Computed values

Q: What does PBEsol give for AlInGa4As6 (Cm)?
A: The a-axis lattice constant is 7.021 Å, the unit-cell parameter b is 12.16 Å, the c-axis lattice parameter is 7.021 Å, the theoretical density is 5.117 g/cc, the mean nearest-neighbour distance is 2.461 Å and the interaxial angle β in the conventional cell is 109.6 degrees.

Task: estimate the PET-MAD-S 1.6+D3(BJ) (machine-learned potential) result for ordered In<sub>0.75</sub>Ga<sub>0.25</sub>Se<sub>0.75</sub>S<sub>0.25</sub> (P3m1) ((0001) biaxial strain, ε = +1%).
Answer: strain energy 1.571 meV/atom and mean in-plane normal stress in the tension-positive convention 0.902 GPa

Q: What does PBE give for BeLiP (P4/nmm)?
A: The V/N is 13.0 Å3/atom.
When it is measured, the volume is 13.15 Å³/atom (diffraction).

Task: estimate the PBE result for CuAgCl<sub>2</sub> (P3m1) ((0001) biaxial strain, ε = +1.2%).
Answer: V/N 23.5 Å3/atom